First-principles data

1. Pu₄As₃P (space group Pm3̄m), +1.5% biaxial strain in the (001) plane: AM05 density of states within about 0.2 eV of the Fermi level 3.953 states/eV per atom, spin polarisation near the Fermi level 97.81 %, largest spin moment on one atom 4.920 μB
2. VHg₅Ag₂ (space group I4/mmm): HSE06 hybrid DFT density of states within about 0.2 eV of the Fermi level 0.271 states/eV per atom, spin polarisation near the Fermi level -12.06 %, largest spin moment on one atom 3.185 μB
3. In₂Se (space group Fmm2), at 4.5 GPa: DFT (PBEsol) density of states within about 0.2 eV of the Fermi level 0.271 states/eV per atom, mean Fermi velocity 10.46 10⁵ m/s
4. Co₃AuAl₄ (space group P3m1): DFT (PBEsol) density of states within about 0.2 eV of the Fermi level 0.831 states/eV per atom, spin polarisation near the Fermi level -40.12 %, largest spin moment on one atom 1.398 μB
5. In₃Ag₂Co₂Sb₃ (space group P3m1): MS-PBEl density of states within about 0.2 eV of the Fermi level 0.506 states/eV per atom
6. PtPd₆Cu (space group P4/mmm), on the lattice of PtPd6Au: OFR2 density of states within about 0.2 eV of the Fermi level 1.821 states/eV per atom
7. HoMg₂ (space group Fd3̄m): PBEsol+SOC density of states within about 0.2 eV of the Fermi level 1.722 states/eV per atom, largest spin moment on one atom 3.342 μB, largest orbital moment on one atom, in size 3.865 μB
8. Pd₅In (space group C2/m), on the lattice of Pd5Ag: rMS-RPBEl density of states within about 0.2 eV of the Fermi level 0.884 states/eV per atom
9. VSi (space group P213): PBEsol+SOC density of states within about 0.2 eV of the Fermi level 0.501 states/eV per atom
10. Ti₂FeCoNi₂GaAl (space group Pmm2): DFT (PBEsol) density of states within about 0.2 eV of the Fermi level 0.777 states/eV per atom, spin polarisation near the Fermi level 11.54 %, largest spin moment on one atom 0.668 μB
11. Sr₂CoO₃H (space group Immm): r2SCAN+rVV10 density of states within about 0.2 eV of the Fermi level 0.241 states/eV per atom, spin polarisation near the Fermi level -48.74 %, largest spin moment on one atom 1.522 μB
12. In₄AlPSb₄ (space group R3m): r2SCAN meta-GGA density of states within about 0.2 eV of the Fermi level 0.037 states/eV per atom, shear modulus (Hill average) 23.78 GPa, Young's modulus (Hill average) 61.31 GPa, elastic constant C11 81.14 GPa, elastic constant C12 32.99 GPa, elastic constant C13 27.88 GPa
13. TiMo₂Cu (space group P4mm): r2SCAN meta-GGA density of states within about 0.2 eV of the Fermi level 0.897 states/eV per atom, mean Fermi velocity 2.537 10⁵ m/s
14. CsCl-type InTe: SCAN density of states within about 0.2 eV of the Fermi level 0.626 states/eV per atom, mean Fermi velocity 7.426 10⁵ m/s
15. MgVRh₂ (space group Fm3̄m): r2SCAN+SOC density of states within about 0.2 eV of the Fermi level 0.968 states/eV per atom, largest spin moment on one atom 0.855 μB, largest orbital moment on one atom, in size 0.016 μB
16. cubic SrFeO₃, +2% biaxial strain in the (111) plane: optB88-vdW density of states within about 0.2 eV of the Fermi level 0.231 states/eV per atom, spin polarisation near the Fermi level -26.99 %, largest spin moment on one atom 2.879 μB [measured: SrFeO3 (Pm-3m): ordered moment 2.96 μB (for Fe, at 2 K, by neutron diffraction, on a single crystal)]